Simulation summary

orthorhombic PtSi was studied in revPBE, where its density of states within about 0.2 eV of the Fermi level equals 0.225 states/eV per atom.
ZrWMoC₂ (No. 160) was studied in DFT-PBE, where its density of states within about 0.2 eV of the Fermi level equals 0.670 states/eV per atom, its Drude plasma energy (mean over directions) equals 4.702 eV, its Drude plasma energy (in the basal plane) equals 4.775 eV, its Drude plasma energy (along c) equals 4.552 eV, its resistivity times mean free path, ρλ (mean over directions) equals 9.534 10⁻¹⁶ Ω m² and its resistivity times mean free path, ρλ (in the basal plane) equals 9.112 10⁻¹⁶ Ω m².
Within MACE-MPA-0 (machine-learned potential), MgAl2HfO6 (P-3m1) (remark: without LO-TO splitting) is found to have a highest zone-center phonon frequency of 876 cm-1.
Ir₄CoAl₃ (No. 156) was studied in DFT-r2SCAN, where its density of states within about 0.2 eV of the Fermi level equals 0.503 states/eV per atom, its spin polarisation near the Fermi level equals 7.63 % and its largest spin moment on one atom equals 1.332 μB.
Within BLYP, SnZrO₃ (No. 221) (at 5 GPa) is found to have a volume of 14.5 Å³/atom.
TaNbSe₅ (No. 8) (-3% [001] uniaxial strain) was studied in HSE06@PBE, where its calculated band gap equals 0.99 eV.
Within PBE+D3(BJ), TaWS₂Se₂ (No. 187) is found to have a density of states within about 0.2 eV of the Fermi level of 0.450 states/eV per atom.
half-Heusler HfPdSn was studied in DFT-PBEsol, where its lattice constant a equals 6.276 Å, its density equals 10.84 g/cm³ and its mean distance to the nearest neighbour equals 2.718 Å. When it is measured, a = 6.299 Å (diffraction).
Within DFT-PBEsol, GeSiC2 (P3m1) (+2% biaxial strain in the (0001) plane) is found to have a strain normal to the (0001) plane of -0.415 %.
Within Stillinger-Weber (force field), HgZnSeTe (P3m1) (+3% biaxial strain in the (11-20) plane) is found to have an energy relative to the unstrained cell of 13.03 meV/atom and a mean in-plane stress, positive in tension of 2.442 GPa.
AlInGa2Zn2O8 (Pm) was studied in DFT (LDA) (remark: doubtful), where its hole mass (harmonic mean over directions) equals 1.124 m_e.
ordered ZnS₀.₈Se₀.₂ (No. 119) was studied in DFT-r2SCAN, where its formation energy equals -0.95 eV/atom.
Within optB88-vdW, ordered K₀.₅Li₀.₅HTe (No. 6) (+1.6% [001] uniaxial strain) is found to have a calculated smallest direct gap of 2.209 eV.
In₄BAsSb₄ (No. 166) was studied in DFT (LDA), where its density of states within about 0.2 eV of the Fermi level equals 0.498 states/eV per atom.
Within PET-OMat-S+D3(BJ) (machine-learned potential), Ga₆Se₅S (No. 8) is found to have a bulk modulus of 32 GPa.
WTeO6 (R-3) (+3% biaxial strain in the (0001) plane) was studied in HSE06@PBE, where its calculated band gap equals 2.86 eV.
TiSi₂O₆ (No. 5) (-2.4% equibiaxial strain in (001), other strain components zero) was studied in DFT-PBEsol, where its mean distance to the nearest neighbour equals 1.653 Å, its shortest distance from Ti to its first shell of neighbours equals 1.804 Å and its longest distance from Ti to its first shell of neighbours equals 1.809 Å.
TaNbV₃Mn (No. 160) (biaxial ε∥ = -2%, (0001) plane) was studied in PET-MAD-S 1.6 (machine-learned potential), where its energy relative to the unstrained cell equals 10.15 meV/atom and its mean in-plane stress, positive in tension equals -5.533 GPa.
Within DFT-PBEsol, body-centered tetragonal In is found to have a volume of 25.6 Å³/atom. Measurements on it find a volume of 26.14 Å³/atom (diffraction).
Within PET-OMat-S (machine-learned potential), a 2D sheet of Sc₂SeTe₂ is found to have a lowest optical phonon at the zone centre (negative if imaginary) of 45.14 cm⁻¹.
Within DFT-PBE, Cs₂NaAlCl₆ (No. 225) is found to have a shear modulus (Hill average) of 11.41 GPa, a Young's modulus (Hill average) of 28.75 GPa, an elastic constant C11 of 33.94 GPa, an elastic constant C12 of 12.90 GPa and an elastic constant C44 of 12.05 GPa.
Within GLLB-SC, ordered In₀.₂₅Al₀.₇₅Sb (No. 38) (-1% [001] uniaxial strain) is found to have a calculated smallest direct gap of 1.389 eV.
YMoSi (No. 129) was studied in DFT-PBEsol (remark: doubtful: the cell is unstable against strain in DFT), where its elastic constant C11 equals 147.7 GPa, its elastic constant C12 equals 167.7 GPa, its elastic constant C13 equals 69.35 GPa, its elastic constant C33 equals 211.6 GPa and its elastic constant C44 equals 80.55 GPa.
Within DFT-PBE, MgFeO3 (R-3) (-2% biaxial strain in the (0001) plane) is found to have a lattice constant a of 4.855 Å, a lattice constant c of 13.96 Å, a density of 4.481 g/cm³, a mean distance to the nearest neighbour of 1.900 Å, a shortest distance from Fe to its first shell of neighbours of 1.875 Å and a longest distance from Fe to its first shell of neighbours of 1.890 Å.